Simulation summary

PbSiC2 (P-4m2) by PBE => density 7.639 g/cm³, mean distance to the nearest neighbour 2.025 Å, lattice constant a 3.387 Å, lattice constant c 4.915 Å, mean distance from the Pb site to its 4 nearest neighbours 2.261 Å
karrooite (MgTi2O5) (Cmcm), +2% biaxial strain in the (100) plane, other dimensions held by r2SCAN => energy relative to the unstrained cell 9.620 meV/atom, mean in-plane stress, positive in tension 6.956 GPa
CdHg4SeTe4 (R-3m) by PBEsol => energy of formation -0.10 eV per atom
ordered Ge<sub>0.25</sub>Si<sub>0.75</sub> (P-4m2, No. 115) by PET-OMAD-S (machine-learned potential) => volume 20.6 Å³ per atom
C<sub>2</sub>NbSi (P3m1, No. 156) by LDA (remark: doubtful: it includes the strain energy of another functional's geometry) => energy of formation 0.05 eV per atom
γ-indium monoselenide (R3m, No. 160) by LDA => calculated smallest direct gap 0.217 eV [experimental value: smallest direct gap = 1.35 eV (rhombohedral)]
tetragonal hafnium oxide, uniaxial strain ε = -1.5% along [001] by HSE06@PBE => calculated band gap 6.41 eV [experimental value: unstrained HfO2 (monoclinic, P21/c): band gap = 5.7 eV]
Cd<sub>6</sub>S<sub>3</sub>SeTe<sub>2</sub> (P3m1, No. 156), ε<sub>biax</sub> = +4.5% in the (0001) plane, all other strains zero by Stillinger-Weber (force field) => energy relative to the unstrained cell 40.64 meV/atom, mean in-plane stress, positive in tension 4.838 GPa
ordered Ba<sub>0.5</sub>Sr<sub>0.5</sub>HfO<sub>3</sub> (Fm-3m, No. 225), (110) biaxial strain, ε = -0.8% by MACE-MPA-0 (machine-learned potential) => volume 14.4 Å³ per atom
cubic SrF2 (Fm-3m) by PBE+D3(BJ) => volume 16.7 Å³ per atom [experimental value: volume = 16.26 Å³/atom (diffraction)]
FeCd13 (C2/m), -3% uniaxial strain along [010] by PBEsol => density of states within about 0.4 eV of the Fermi level 0.399 states/eV per atom, spin polarisation near the Fermi level -28.65 %, largest spin moment on one atom 2.179 μB, uniaxial stress, positive in tension -1.025 GPa
Sn5Ge3O8 (Cm) by vdW-DF-C09 => mean electron mass 0.30 electron masses